r²SCAN gives orthorhombic Sc3SiS2 in Immm a mean atomic volume of 19 Å³/atom. PBEsol gives orthorhombic Y2MnRh2 in Immm a mean atomic volume of 19 Å³/atom. MACE-MPA-0 (machine-learned potential) gives orthorhombic BaEuZn4Si3Ge in Amm2 (1/1 SL) a mean atomic volume of 20 Å³/atom. PBEsol gives B1 ZnO a mean atomic volume of 10 Å³/atom. Experimentally, ZnO (P63mc) has a volume of 11.90 Å³/atom (293 K, diffraction). r²SCAN predicts that orthorhombic TiPdAu in Cmme (2/2 SL) has a mean atomic volume of 16 Å³/atom. rigid-ion Morse (force field) gives monoclinic SiGeO4 in P21 (4/4 SL) a mean atomic volume of 18 Å³/atom. PET-OMat-S (machine-learned potential) gives orthorhombic MgCoPtSi2 in Amm2 (2/2 SL) a mean atomic volume of 15 Å³/atom. r²SCAN gives trigonal CsAlBiH in P3m1 a mean atomic volume of 30 Å³/atom. EAM (force field) predicts that orthorhombic TaTiCo2Pt2Al2 in Pmm2 (1/1 SL) has a mean atomic volume of 15 Å³/atom. SCAN predicts that orthorhombic FeRuSi4 in Pmma (2/2 SL) has a mean atomic volume of 13 Å³/atom. HSE06 predicts that NbTaCo3Ag in R3m has a mean atomic volume of 14 Å³/atom. LAK gives orthorhombic W2IrPt in Pmm2 (1/1 SL) a mean atomic volume of 15 Å³/atom. N12 predicts that NiAs-type TiSe has a mean atomic volume of 16 Å³/atom. In experiments on it, the volume is 17.06 Å³/atom (diffraction). r²SCAN predicts that Pt4CuAl3 in Pmmm has a mean atomic volume of 14 Å³/atom. r²SCAN predicts that tetragonal AlGaSnBi2 in P4/mmm (2/2 SL) (remark: doubtful: it relaxed to a cell whose proportions differ from the given one's by over 8%) has a mean atomic volume of 27 Å³/atom. PET-OMat-S (machine-learned potential) predicts that rhombohedral Sc4As2BiSb in R-3m (1/1 SL) has a mean atomic volume of 23 Å³/atom. PET-MAD-S 1.6 (machine-learned potential) predicts that orthorhombic PbSn2S2Te in Cmc21 has a mean atomic volume of 31 Å³/atom. r²SCAN gives rhombohedral Cu5Sn in R32 a mean atomic volume of 13 Å³/atom. PBEsol gives tetragonal CoPt2 in I4/mmm a mean atomic volume of 14 Å³/atom. MACE-MPA-0 (machine-learned potential) predicts that tetragonal GeO2 has a mean atomic volume of 10 Å³/atom. In the lab, GeO2 (P42/mnm) shows a volume of 9.26 Å³/atom (diffraction). SevenNet-0 (machine-learned potential) predicts that monoclinic NiPtGe4 in P2/m (1/1 SL) has a mean atomic volume of 17 Å³/atom. r²SCAN predicts that Ti2Si in I4/mcm has a mean atomic volume of 15 Å³/atom. BEEF-vdW predicts that hexagonal Ti4AlGaO2 in P-6m2 (1/1 SL) has a mean atomic volume of 13 Å³/atom. HSE06 predicts that orthorhombic Ni2BC in Amm2 (1/1 SL) has a mean atomic volume of 8 Å³/atom. PET-OMAD-S (machine-learned potential) predicts that cubic Y2PdAg in Fm-3m has a mean atomic volume of 22 Å³/atom. MACE-MPA-0 (machine-learned potential) predicts that rhombohedral HgCdSSe in R3m has a mean atomic volume of 29 Å³/atom. HSE06 gives trigonal Rb2Sn2AsBi in P3m1 a mean atomic volume of 37 Å³/atom. SevenNet-0 (machine-learned potential) gives α2-Ti3Al a mean atomic volume of 17 Å³/atom. When it is measured, the volume is 16.72 Å³/atom (300 K, diffraction). PBEsol gives trigonal Hg3ZnSeSTe2 in P3m1 (2/2 SL) a mean atomic volume of 29 Å³/atom. SevenNet-l3i5 (machine-learned potential) predicts that trigonal MgYAu2Zn2 in P-3m1 has a mean atomic volume of 20 Å³/atom. MACE-MPA-0 (machine-learned potential) predicts that trigonal MnCdSe2 in P-3m1 (1/1 SL) has a mean atomic volume of 22 Å³/atom. r²SCAN gives FeCoPt6 in R-3m (2 + 2 superlattice) a mean atomic volume of 15 Å³/atom.